Simulation summary

HSE gives Cs2RbAsF6 (Fm-3m) a calculated min. direct gap of 5.863 eV and a median photon energy hν for optical transitions of 14.08 eV.
HSE06+BSE gives K3TeO3F3 (R3) (-1.5% biaxial strain in the (0001) plane) a binding energy Eb of the lowest-energy direct exciton of 2.612 eV and an EX (lowest bright state) of 3.134 eV.
GGA-PBEsol gives VCoSi (Pnma) (+1% biaxial strain in the (010) plane) a cell volume per atom of 12 A^3/atom. In experiments on unstrained VCoSi (Pnma), the volume is 12.23 Å³/atom (293 K, diffraction).
PET-OMAD-S+D3(BJ) (machine-learned potential) gives C4S6 (P21/c) (at 1.5 GPa) a cell volume per atom of 15 A^3/atom.